the Rh-Ag-Cu-Al compound RhAgCuAl5 (space group P3m1, trigonal) was studied in PBEsol, where its theoretical bandgap energy equals 0.00 eV. Ag3PSe4 (space group Pmn21, orthorhombic) (-3% (001) biaxial strain) was studied in PBEsol, where its theoretical bandgap energy equals 0.48 eV. Within GW (G0W0 from HSE06), Cs2Pt4SeS5 (space group Cm) is found to have a theoretical bandgap energy of 2.49 eV. Within HSE06, ScCoGa5 (space group P4/mmm) is found to have a theoretical bandgap energy of 0.00 eV. In experiments on SnS2 (4-layer polytype, P63mc) at ambient pressure, the band gap is 2.22 eV (optical absorption). 4H-SnS2 (P = 6 GPa) was studied in HSE06+D3(BJ), where its theoretical bandgap energy equals 1.64 eV. strontium tin titanium oxide (SrSn3Ti4O12) (space group Amm2, orthorhombic) (P = 16 GPa) was studied in GW (G0W0 from r2SCAN), where its theoretical bandgap energy equals 2.26 eV. the Nb-Ni compound NbNi2 (space group I4/mmm, tetragonal) was studied in PBEsol+DMFT, where its theoretical bandgap energy equals 0.00 eV. Within r²SCAN, Ga2SeS (space group P21/m) is found to have a theoretical bandgap energy of 1.71 eV. Within TPSS, barium strontium ruthenium oxide (BaSrRu2O6) (space group P3m1, trigonal) is found to have a theoretical bandgap energy of 0.00 eV. sodium lithium silver iodide (NaLi2AgI4) (space group Aem2, orthorhombic) was studied in LDA, where its theoretical bandgap energy equals 2.62 eV. Pb3Sb2O8 (space group C2/m) was studied in HSEsol, where its theoretical bandgap energy equals 2.94 eV. Within PBEsol, Ti4AuC2As (space group P-6m2, hexagonal) (uniaxial [11-20] strain of +3%) is found to have a theoretical bandgap energy of 0.00 eV. Within vdW-DF2, Cd3PbS3Se (space group P4/mmm, tetragonal) is found to have a theoretical bandgap energy of 0.00 eV. Within SOGGA, the Pt-Cu-Zn compound Pt4CuZn3 (space group I4/mmm, tetragonal) (+1.5% (110) biaxial strain) is found to have a theoretical bandgap energy of 0.00 eV. Within DD-PBE0, ordered BaS0.5Te0.5 (space group P4/nmm, tetragonal) is found to have a theoretical bandgap energy of 2.83 eV. Within LDA, ScMnNS (space group P4/mmm, tetragonal) is found to have a theoretical bandgap energy of 0.00 eV. chromium hafnium tantalum carbide (Cr3Hf2Ta3C8) (space group P2/m, monoclinic) (uniaxial [001] strain of +1.5%) was studied in HSE06, where its theoretical bandgap energy equals 0.00 eV. TaCoCu4 (space group F-43m) was studied in HSE06, where its theoretical bandgap energy equals 0.00 eV. scandium telluride (ScTe) (space group P63/mmc, hexagonal) ((10-10) biaxial strain, ε_∥ = +1.5%, ε_⊥ = 0) was studied in HSE06, where its theoretical bandgap energy equals 0.00 eV. Within HSE06, Pb2GeO4 (space group P21/c, monoclinic) is found to have a theoretical bandgap energy of 3.82 eV. the Pd-Al compound Pd7Al (space group I4/mmm, tetragonal) (cell parameters taken from Ag7Al) was studied in OFR2, where its theoretical bandgap energy equals 0.00 eV. Within HSE06+D3(BJ), C16H8Br8GaS4Se8 (space group C2/c, monoclinic) (uniaxial [001] strain of +1%) is found to have a theoretical bandgap energy of 0.00 eV. Within LDA, Ru2Ni3 (space group Immm) is found to have a theoretical bandgap energy of 0.00 eV. lanthanum copper oxide (La3Cu2O7) (space group I4/mmm, tetragonal) was studied in mBEEF, where its theoretical bandgap energy equals 0.00 eV.